Simulation summary

Compound & Space group & System & Method & Remark & Bulk modulus K [GPa] & measured \\
\hline
Sc2CuAl3 & #156 & in the unit cell of Sc2CuGa3 & PET-OMAD-S (machine-learned potential) & - & 99 & - \\
SrMnSb & #129 & at 4.5 gigapascals & HSE06 hybrid DFT & - & 63 & - \\
ZrAl6 & C2/m & on the lattice of TiAl6 & PET-OMAD-S (machine-learned potential) & - & 105 & - \\
TiFeGe & P63/mmc & - & MACE-MPA-0 (machine-learned potential) & - & 155 & - \\
ScSbLa2O6 & R3 & - & MACE-MPA-0 (machine-learned potential) & - & 86 & - \\
CsRbRhCl4Br2 & #119 & - & GGA-PBEsol & - & 13 & - \\
MgNbCu2 & #225 & - & DFT-LDA & - & 158 & - \\
MoCo5 & #65 & - & PET-OMat-S (machine-learned potential) & - & 179 & - \\
Ti6Ga2C & #123 & - & r2SCAN meta-GGA & - & 140 & - \\
Nb2MnCu9 & P4/mmm & - & PET-OMat-S (machine-learned potential) & not the ground state & 139 & - \\
La2Rh3Cd & R-3m & - & GGA-PBEsol & - & 121 & - \\
Sr3Li2Fe2O5Se2 & #139 & - & PET-OMat-S (machine-learned potential) & - & 74 & - \\
B5P2AsSb2 & #1 & P1 configuration, 56% heteroatomic pairs & MACE-MPA-0 (machine-learned potential) & - & 139 & - \\
Ca2SmIr & #63 & - & SevenNet-0 (machine-learned potential) & - & 29 & - \\
Pt3Cu4 & R3m & - & EAM (force field) & - & 166 & - \\
alpha-MoB2 & P6/mmm & - & r2SCAN+rVV10 & - & 317 & bulk modulus = 317 GPa (powder, synchrotron XRD in a diamond anvil cell to 32.1 GPa) \\
Y3Pt2AuIn3 & #189 & - & r2SCAN meta-GGA & - & 103 & - \\
HfPd2In & P4/mmm & - & GGA-PBEsol & - & 133 & - \\
TiSn3S7Se & R3m & - & PET-MAD-S 1.6 (machine-learned potential) & - & 46 & - \\
YbHg2P2 & #164 & - & MACE-MPA-0 (machine-learned potential) & - & 65 & - \\
YC2 & C2/m & - & r2SCAN meta-GGA & - & 121 & - \\
Mg2Cu2BiSb & #115 & - & HSE06 hybrid DFT & - & 65 & - \\
CeNiSi & #194 & - & r2SCAN meta-GGA & - & 109 & - \\
LiCa2AgP2 & #187 & - & AM05 & - & 61 & - \\
RuCoSi & #129 & - & GGA-PBEsol & - & 252 & - \\
Mn2Pt3Ni3 & #8 & - & PET-OMat-S (machine-learned potential) & not the ground state & 163 & - \\
CrFe2Ru & I4/mmm & - & GGA-PBEsol & doubtful & 251 & - \\
Sr2YFeO6 & #225 & - & HSE06 hybrid DFT & - & 151 & - \\
Pb2GeCdTe4 & #65 & - & PET-OMat-S (machine-learned potential) & - & 41 & - \\
K2FeSe2 & #72 & - & GGA-PBEsol & - & 25 & - \\
Zr4TlCdC2 & P-6m2 & - & PET-MAD-S 1.6 (machine-learned potential) & - & 100 & - \\
AuInSn & C2/m & - & PET-OMat-S (machine-learned potential) & - & 47 & - \\